Simulation summary

VRuNiSi (#119), under 16 GPa pressure by MACE-MPA-0 (machine-learned potential) → mean atomic volume 11.8 Å³/atom
AgPdAl₂ (#225), lattice fixed to that of LiPdAl₂ by DFT-PBE → density of states within about 0.2 eV of the Fermi energy 0.199 states/eV per atom, ⟨v_F⟩ 12.70 10⁵ m/s
Cr₂AsBr (#156), under 4 GPa pressure by rVV10 → unit-cell parameter a 3.623 Å, length of lattice vector c 6.825 Å, calculated density 5.539 g/cm^3, average nearest-neighbor distance ⟨d_NN⟩ 2.461 Å, average distance from the Cr site to its 7 nearest neighbors 2.478 Å
Pb₆SeTe₅ (#164) by DFT-PBEsol → mean atomic volume 32.6 Å³/atom
HfTiN2 (C2/m), +1.5% biaxial strain in the (100) plane by DFT-PBEsol → density of states within about 0.2 eV of the Fermi energy 0.395 states/eV per atom, strain energy E_s 7.024 meV/atom, mean in-plane normal stress in the tension-positive convention 7.339 GPa
Ta₂CrMoP₄ (#156) by DFT (r2SCAN) → formation energy -0.73 eV/atom
TiAl₃N₄ (#221) by DFT-PBEsol → mean atomic volume 8.7 Å³/atom
tetragonal SrSnO3 (I4/mcm) by RPBE → mean atomic volume 14.3 Å³/atom; vs observed: SrSnO3 (Pnma): volume 13.13 Å³/atom (diffraction)
Cs2TlGaF6 (Fm-3m) by DFT-PBE → theoretical VBM–CBM gap 4.67 eV
Ti₃Nb₂Cu₅ (#156) by DFT (r2SCAN) → formation energy 0.18 eV/atom
CdMnTe₂ (#156) by PBE+U (remark: not the ground state) → maximum atom-resolved spin moment 4.572 μ_B
Sb₂TiAlO₆ (#25) by DFT-PBEsol → density of states within about 0.2 eV of the Fermi energy 0.199 states/eV per atom, spin polarization near E_F 52.65 %, maximum atom-resolved spin moment 0.514 μ_B